Calculated properties

## Hf$_{3}$S$_{5}$Te in P3m1, trigonal
BEEF-vdW results
formation enthalpy: -1.49 eV per atom

## SnCdPb$_{3}$Te$_{5}$ in R3m, rhombohedral, under biaxial strain of +0.8% in the (0001) plane
PET-OMAD-S (machine-learned potential) results
mean atomic volume: 31.7 Å³ per atom

## C$_{3}$H$_{5}$N$_{3}$O$_{8}$ in Cmc2$_{1}$, orthorhombic
r2SCAN+D3(BJ) results
mean atomic volume: 9.7 Å³ per atom
experiment: volume 10.48 Å³/atom (293 K, diffraction)

## KNaCeCl6 in Cm
MACE-MPA-0 (machine-learned potential) results
mean atomic volume: 33.6 Å³ per atom

## Bi$_{2}$RuKO$_{6}$ in R3, rhombohedral
PBEsol results
density ρ: 7.234 g/cm³
nearest-neighbor distance averaged over all atoms: 2.083 Å
cell parameter a: 5.766 Å
unit-cell parameter c: 15.64 Å
⟨d$_{NN}$⟩ (K site, 6-fold coordination): 2.713 Å

## NbIr3 in P63/mmc
HSE06 results
elastic modulus C$_{33}$: 733.2 GPa
elastic modulus C$_{44}$: 188.9 GPa
ν$_{VRH}$: 0.245
polycrystalline P-wave velocity: 5.843 km s⁻¹
shear sound speed (polycrystalline): 3.395 km s⁻¹
Θ$_{D}$ (elastic): 458.9 K

## FeMnCs$_{2}$C$_{6}$N$_{6}$ in Fm-3m, cubic
SevenNet-0 (machine-learned potential) results
polycrystalline P-wave velocity: 4.979 km s⁻¹
shear sound speed (polycrystalline): 1.363 km s⁻¹
Θ$_{D}$ (elastic): 183.7 K

## POCl$_{3}$ in Pmn2$_{1}$, orthorhombic
PBEsol+D3(BJ) results
effective mass of electrons: 1.80 mₑ